At the r2SCAN level, In2GaTe2Se (Immm) (ε_[010] = -3%, uniaxial) shows a density of states within about 0.2 eV of the Fermi level of 0.397 states/eV per atom, an energy relative to the unstrained cell of 6.484 meV/atom and a uniaxial stress, positive in tension of -2.693 GPa.
According to r2SCAN, NiCu9 (P-6m2) has a density of states within about 0.2 eV of the Fermi level of 0.381 states/eV per atom, a spin polarisation near the Fermi level of -11.12 % and a largest spin moment on one atom of 0.308 μB.
At the revPBE level, Ag5CuGaSn (Pmm2) shows a density of states within about 0.2 eV of the Fermi level of 0.277 states/eV per atom.
According to PBE+D3(BJ), moncheite (PtTe2) (with the lattice vectors of VTe2) has a density of states within about 0.2 eV of the Fermi level of 0.670 states/eV per atom, a Drude plasma energy (mean over directions) of 5.693 eV, a Drude plasma energy (in the basal plane) of 5.692 eV, a Drude plasma energy (along c) of 5.695 eV, a resistivity times mean free path, ρλ (mean over directions) of 10.26 10⁻¹⁶ Ω m² and a resistivity times mean free path, ρλ (in the basal plane) of 10.23 10⁻¹⁶ Ω m². As measured, PtTe2 (P-3m1) has a plasma energy of 3.43 eV (in the basal plane, at 10 K, from infrared reflectivity, on a single crystal). As measured, unstrained PtTe2 (P-3m1) has a plasma energy of 3.43 eV (in the basal plane, 10 K, Drude-Lorentz fit to infrared conductivity).